First-principles data

1. Pb<sub>3</sub>Ru<sub>3</sub>O<sub>10</sub> in P23: r2SCAN bulk modulus K 108 GPa
2. CsAgHg<sub>2</sub>Si<sub>2</sub>Te<sub>6</sub> in P-1: r²SCAN+rVV10 bulk modulus K 15 GPa
3. ZnMo<sub>3</sub>F<sub>20</sub> in P-1: r²SCAN+U+rVV10 bulk modulus K 18 GPa
4. Fe<sub>2</sub>Ga<sub>5</sub>Al in C2/m: r²SCAN+rVV10 bulk modulus K 122 GPa
5. RaCu<sub>2</sub>TiS<sub>4</sub> in P222<sub>1</sub>: r²SCAN+rVV10 bulk modulus K 45 GPa
6. GaTi36O18 in P3m1: r2SCAN bulk modulus K 193 GPa
7. Bi3NbO8 in P-1: r2SCAN bulk modulus K 103 GPa
8. AgI in F-43m: r²SCAN+rVV10 bulk modulus K 32 GPa; vs measured: bulk modulus = 24.3 GPa (zincblende)
9. Hf<sub>4</sub>Pt<sub>4</sub>InSn<sub>3</sub> in P-43m: r2SCAN bulk modulus K 150 GPa
10. CsHf<sub>6</sub>Zr<sub>3</sub>N<sub>12</sub> in C2/m: r2SCAN bulk modulus K 84 GPa
11. Pt<sub>3</sub>In<sub>2</sub> in P6<sub>3</sub>/mmc: r2SCAN bulk modulus K 145 GPa
12. Tm2TiO5 in Pnma: r2SCAN bulk modulus K 159 GPa
13. Ba2Sr2NiCu4Ga in P21/m: r2SCAN bulk modulus K 17 GPa
14. europium(II) metaborate (EuB<sub>2</sub>O<sub>4</sub>) in P2<sub>1</sub>/c: r2SCAN bulk modulus K 120 GPa
15. Li<sub>4</sub>Ru<sub>6</sub>Ga<sub>2</sub>Al<sub>5</sub> in I4/mmm: r²SCAN+rVV10 bulk modulus K 65 GPa
16. MgCd<sub>2</sub>Zn<sub>2</sub>Se<sub>5</sub> in I-4m2: r²SCAN+rVV10 bulk modulus K 58 GPa
17. KGe<sub>3</sub>Si<sub>2</sub> in C2/m: r2SCAN bulk modulus K 56 GPa
18. Lu3Y4Pd4 in P4/mbm: r2SCAN bulk modulus K 73 GPa
19. trisilicon tetranitride (Si<sub>3</sub>N<sub>4</sub>) in P2/m: r2SCAN bulk modulus K 172 GPa; vs measured: Si3N4 (P63/m): bulk modulus = 270 GPa (equation of state)
20. calcium chromite (CaCr<sub>2</sub>O<sub>4</sub>) in Pnma: r2SCAN bulk modulus K 195 GPa; vs measured: bulk modulus = 183 GPa (295 K, synchrotron X-ray diffraction to 16.2 GPa)
21. Ac<sub>2</sub>Hf<sub>2</sub>O<sub>7</sub> in Fd-3m: r2SCAN bulk modulus K 170 GPa
22. Co8Mo6WTiSi8 in Pm, no. 6: r2SCAN bulk modulus K 274 GPa
23. Ag3AuSe2 in I4132: r²SCAN+rVV10 bulk modulus K 64 GPa
24. K<sub>2</sub>Na in P4<sub>2</sub>/mnm: r2SCAN bulk modulus K 4 GPa
25. RaLa<sub>9</sub>Ge<sub>2</sub>S<sub>8</sub> in P4/nmm: r2SCAN bulk modulus K 66 GPa
26. GaAlN<sub>2</sub> in P3m1: r²SCAN+rVV10 bulk modulus K 207 GPa
27. Ca2Ni7Rh3 in P6/mmm: r2SCAN bulk modulus K 144 GPa
28. HfTiFe<sub>2</sub> in P4/mmm: r2SCAN bulk modulus K 191 GPa
29. RbCaAs in P4/nmm: r²SCAN+rVV10 bulk modulus K 24 GPa
30. Ta<sub>6</sub>Nb<sub>2</sub>PS in P4mm: r2SCAN bulk modulus K 134 GPa
31. PrOsSi in I4<sub>1</sub>md: r2SCAN bulk modulus K 124 GPa
32. CoRuAlSi in P2<sub>1</sub>: r2SCAN bulk modulus K 201 GPa